DFT results

[GGA-PBEsol] ordered In0.5Ga0.25Al0.25N (No. 6), neutral Ga monovacancy, 32-atom supercell: net spin moment of the cell = 3 μB, largest spin moment on one atom = 0.718 μB
[HSE03] ilmenite CdSnO3 (No. 148): theoretical band gap = 2.47 eV [lab value: band gap 3.07 eV (ilmenite)]
[HSE06+D3(BJ)-ATM] Ga4ScAlN6 (No. 8): theoretical widest gap near the Fermi level = 3.639 eV, theoretical gap between filled and empty levels = 3.639 eV
[optB86b-vdW] TaWN2 (Pmm2): density of states within about 0.4 eV of the Fermi level = 0.395 states/eV per atom
[HSE03] Mg2Pb, (110) thin film, about 10 Å thick, with tin in place of the outermost lead: theoretical smallest direct gap = 0.251 eV
[HSE03] monoclinic HfO2 (P21/c), (010) surface, 5.2 Å film: electron affinity = 1.87 eV [lab value: HfO2 (phase not stated): electron affinity 2.5 eV]
[PET-OMAD-S (machine-learned potential)] Mo2ZrTi2N5 (No. 12): volume = 10.1 Å³ per atom
[LDA] Ti2SiGe (C2/m), (100) surface, 8.7 Å film (remark: doubtful: it includes the strain energy of another functional's geometry): surface energy = 1.37 J/m²
[GGA-PBE] NaMoO2 (R-3m), (11-20) surface, 8.5 Å film (remark: doubtful: it includes the strain energy of another functional's geometry): surface energy = 0.95 J/m²
[GGA-PBEsol] WMo2 (No. 69), (001) surface plane, 6.7 Å thick: surface energy = 3.25 J/m²
[LDA] α-cristobalite SiO2 (P41212), (001) surface, 10.3 Å film: surface energy = 2.29 J/m² [lab value: SiO2 (phase not stated): mean surface energy 0.287 J/m²]
[r²SCAN] α-Fe2O3 (No. 167): lattice constant a = 5.094 Å, lattice constant c = 13.77 Å, density = 5.143 g/cm³, mean distance to the nearest neighbour = 1.966 Å, shortest distance between two atoms = 1.966 Å [lab value: a = 5.04, c = 13.76 Å (hematite), density 5.26 g/cm³ (hematite, specific gravity)]
[GGA-PBE] Ga2Al2Sb3As (P3m1) (remark: doubtful: it includes the strain energy of another functional's geometry): energy of mixing from GaAlSb2 and GaAlAs2 in the P3m1 structure = 17.80 meV/atom
[BLYP] GaAlO3 (No. 148), (0001) surface plane, 17.7 Å thick: theoretical band gap = 3.90 eV [lab value: GaAlO3 (alloy, R-3c): band gap 6.45 eV (film, XPS energy-loss onset)]
[GGA-PBE] Ba2TiMnSb4 (No. 119) (remark: doubtful): density of states within about 0.2 eV of the Fermi level = 0.523 states/eV per atom, spin polarisation near the Fermi level = -79.74 %, largest spin moment on one atom = 3.619 μB
[GGA-PBEsol] Pb2BiSb3O6S6 (P1): volume = 19.1 Å³ per atom
[GGA-PBEsol] HfPdBi (No. 107), neutral Bi antisite on the Pd site, 27-atom host supercell, chemical potentials taken from the elemental phases (remark: doubtful: it includes the strain energy of another functional's geometry): defect formation energy = 2.04 eV
[MACE-MPA-0 (machine-learned potential)] ordered Al0.5In0.5P0.25As0.5Sb0.25 (No. 25): bulk modulus = 62 GPa
[GGA-PBE] NbMn2Al (No. 225), (110) surface plane, 8.5 Å thick: density of states within about 0.2 eV of the Fermi level = 0.915 states/eV per atom, spin polarisation near the Fermi level = -26.69 %, largest spin moment on one atom = 2.523 μB
[GGA-PBEsol] ordered InTe0.5S0.5 (No. 31): theoretical smallest direct gap = 1.124 eV
[GGA-PBEsol] HfN (No. 139), neutral Hf monovacancy, -1% biaxial strain in the (001) plane, 32-atom supercell: density of states within about 0.4 eV of the Fermi level = 0.280 states/eV per atom
[LDA] AgPdAl2 (Fm-3m), (110) surface, 11.1 Å film: work function = 4.83 eV
[r²SCAN] ScNbC2 (R-3m), neutral Nb vacancy, under -0.5% of biaxial strain in the (0001) plane ({111} on the underlying cubic axes), 28-atom cell: density of states within about 0.4 eV of the Fermi level = 0.343 states/eV per atom
[GGA-PBEsol] CoAgAl2 (No. 123), Ni at the Co position, -3% biaxial strain in the (001) plane (indexed on the ordered cell), 12.5% Ni doping: lattice constant a = 2.764 Å, lattice constant c = 7.057 Å, mean distance from the doped site to its 8 nearest neighbours = 2.451 Å, change in volume per atom = 0.519 %
[optB88-vdW] TiPdSi2 (No. 31), (100) surface plane, 7.8 Å thick: density of states within about 0.2 eV of the Fermi level = 0.566 states/eV per atom
[PET-OMat-S (machine-learned potential)] ordered Sc0.5In0.5N (No. 12), neutral Sc monovacancy, 32-atom host supercell, chemical potentials taken from the elemental phases: defect formation energy = 8.24 eV
[GGA-PBEsol] In4AlN2Sb3 (No. 160), (11-20) surface plane, 6.2 Å thick (remark: doubtful: it includes the strain energy of another functional's geometry): surface energy = 0.35 J/m²
[r²SCAN] Cs3RbF4 (Pm-3m), neutral F vacancy (next to 4 Cs and 2 Rb), 32-atom cell: mean outward shift of the defect site's first shell of neighbours = 0.113 Å, largest shift of a host atom = 0.173 Å
[GGA-PBE] Sc2O3 (No. 164), (0001) surface plane, 11.1 Å thick: ionization potential = 6.96 eV
[GGA-PBEsol] CoNiB2 (No. 11), (100) surface plane, 11.1 Å thick: mean distance to the nearest neighbour = 1.918 Å, distance between the film's outermost nuclei = 9.745 Å, shortest distance between two atoms = 1.702 Å
[GGA-PBEsol] MgMnMo2N4 (No. 164), (11-20) surface plane, 4.3 Å thick: mean distance to the nearest neighbour = 1.966 Å, distance between the film's outermost nuclei = 2.895 Å, shortest distance between two atoms = 1.901 Å
[GGA-PBE] Hf2TiN3 (Immm), (010) surface, 8.9 Å film: surface energy = 1.46 J/m²